LDA gives hexagonal BN (remark: doubtful) a hole mass (harmonic mean over directions) of 1.084 m_e.
PBE+U gives VAgOF4 (P21/c, No. 14) a magnetic moment of 0.0 μB per atom.
PET-OMAD-S (machine-learned potential) gives AlGaNAs (Pmm2, No. 25) a formation energy of -0.4 eV per atom.
rigid-ion Morse (force field) predicts that the magnesium titanium oxide MgTiO3 (R3m, No. 160) (remark: doubtful: the cell is unstable against strain in DFT) has a shear modulus (Hill average) of 31.32 GPa, a Young's modulus (Hill average) of 87.46 GPa, an elastic constant C11 of 273.9 GPa, an elastic constant C12 of 102.2 GPa, an elastic constant C13 of 60.87 GPa and an elastic constant C33 of 270.1 GPa.
PBEsol predicts that the gold indium telluride AuInTe2 (R-3m, No. 166) has a density of 9.115 g/cm³, a mean distance to the nearest neighbour of 2.916 Å, a lattice constant a of 4.184 Å, a lattice constant c of 20.44 Å and a mean distance from the Au site to its 6 nearest neighbours of 2.874 Å.
SCAN predicts that the tin cadmium oxide SnCdO2 (P4mm, No. 99) (on the lattice of SnZnO2) has a calculated band gap of 0.6 eV.
PBEsol predicts that Ta3VO10 (Pm) (+3% biaxial strain in the (001) plane, other dimensions held) has an energy relative to the unstrained cell of 25.35 meV/atom and a mean in-plane stress, positive in tension of 9.648 GPa.
HSE06@PBE predicts that In2SeS (Pmn21, No. 31) has a calculated band gap of 1.9 eV.
r2SCAN predicts that GePS3 (Pc, No. 7) has an electron effective mass of 0.68 electron masses.
r2SCAN predicts that ZrTiMo2Si4 (Pmm2) (+2% uniaxial strain along [001]) has a volume of 16 Å³ per atom.
PW91 predicts that TiCrCo4 intermetallic (F-43m, No. 216) (-2.25% biaxial strain in the (001) plane, other dimensions held) has a magnetic moment of 1.1 μB per atom.
PBEsol gives the copper oxide Cu2O (Pn-3m, No. 224) a hole mass (harmonic mean over directions) of 0.346 m_e, a shear modulus (Hill average) of 5.62 GPa, a Young's modulus (Hill average) of 16.63 GPa, an elastic constant C11 of 140.0 GPa and an elastic constant C12 of 125.0 GPa. Experiment gives it a hole mass of 0.56 m_e, a shear modulus of 10.35 GPa (cuprite), a Young's modulus of 30.12 GPa (cuprite), a C11 of 126.1 GPa (cuprite, 293 K) and a C12 of 105 GPa (cuprite, simple cubic, quoted earlier experiment).
HSE06 predicts that V4AlS8 (F-43m) has a magnetic moment of 0.4 μB per atom.
PET-OMat-S (machine-learned potential) gives bronze-phase TiO2 (at 2 GPa) a volume of 12 Å³ per atom. In the lab, TiO2 (P42/mnm) at ambient pressure shows a volume of 10.38 Å³/atom (diffraction).
PBE predicts that Cd4S2SeTe (P3m1, No. 156) (P3m1 order with 10% unlike pairs) (remark: doubtful: it includes the strain energy of another functional's geometry) has an energy relative to the P3m1 order with 40% unlike pairs of -2.532 meV/atom.
PET-MAD-S 1.6 (machine-learned potential) gives the indium gallium nitride InGaN2 (R3m, No. 160) a lowest optical phonon at the zone centre (negative if imaginary) of 107.1 cm⁻¹.
PBE gives Nb5CN4 (R-3m) a volume of 11 Å³ per atom.
PBEsol gives GaInAsSb (R3m, No. 160) (-1% uniaxial strain along [0001]) a volume of 28 Å³ per atom.
PBEsol predicts that the yttrium platinum silicide YPt2Si2 (P4/nmm, No. 129) has a density of 10.53 g/cm³, a mean distance to the nearest neighbour of 2.552 Å, a lattice constant a of 4.146 Å, a lattice constant c of 9.824 Å and a mean distance from the Y site to its 18 nearest neighbours of 3.248 Å.
PET-OMAD-S (machine-learned potential) predicts that CsLaS2 (R-3m) (+1% biaxial strain in the (0001) plane) has an energy relative to the unstrained cell of 1.289 meV/atom and a mean in-plane stress, positive in tension of 0.669 GPa.
r2SCAN predicts that the cadmium mercury sulfide CdHgS2 (P3m1, No. 156) (-2% uniaxial strain along [11-20]) has a calculated band gap of 0.5 eV.
HSE06@PBE gives CdZnSSe (P3m1) a calculated smallest direct gap of 1.546 eV. When Cd0.5Zn0.5S0.5Se0.5 (wurtzite, P63mc) is measured, the band gap is 2.45 eV (film, 300 K, optical transmission).
MACE-MPA-0 (machine-learned potential) predicts that 2H-AlP has a shear modulus (Hill average) of 43.05 GPa, a Young's modulus (Hill average) of 111.7 GPa, an elastic constant C11 of 152.6 GPa, an elastic constant C12 of 69.26 GPa, an elastic constant C13 of 50.72 GPa and an elastic constant C33 of 180.5 GPa.
r2SCAN gives the lead zirconium titanium oxide Pb2ZrTiO6 (P4mm, No. 99) an energy relative to the P4/mmm structure of -44.04 meV/atom.
AM05 gives the hafnium titanium vanadium nitride HfTiVN3 (P3m1, No. 156) (+1.6% biaxial strain in the (10-10) plane) a density of states within about 0.2 eV of the Fermi level of 0.491 states/eV per atom, an energy relative to the unstrained cell of 8.580 meV/atom and a mean in-plane stress, positive in tension of 8.626 GPa.
EAM (force field) predicts that hcp Al (P63/mmc, No. 194) (remark: without LO-TO splitting) has a highest zone-center phonon of 296 cm⁻¹.
HSE06@PBE gives GeSi2 (Cm) a calculated band gap of 1.0 eV.
PBE predicts that AlNbO4 (P-4m2) (remark: doubtful: the cell is unstable against strain in DFT) has an elastic constant C11 of 356.3 GPa, an elastic constant C12 of 254.1 GPa, an elastic constant C13 of 63.20 GPa, an elastic constant C33 of 247.1 GPa and an elastic constant C44 of -416.9 GPa.
SevenNet-l3i5 (machine-learned potential) gives Ga2InSbN4 (P-42m, No. 111) a lowest optical phonon at the zone centre (negative if imaginary) of 110.5 cm⁻¹.
revPBE gives Na4K4SiGe3As8 (C2, No. 5) a hole mass (harmonic mean over directions) of 1.417 m_e.
rev-vdW-DF2 gives NaPO3 (R3m, No. 160) (on the lattice of AgPO3) a mean distance to the nearest neighbour of 1.657 Å and a mean distance from the Na site to its 3 nearest neighbours of 2.325 Å.
PET-MAD-S 1.6 (machine-learned potential) predicts that In4Te2SeS (I-4m2, No. 119) (+1.5% biaxial strain in the (001) plane) has an energy relative to the unstrained cell of 3.022 meV/atom and a mean in-plane stress, positive in tension of 1.136 GPa.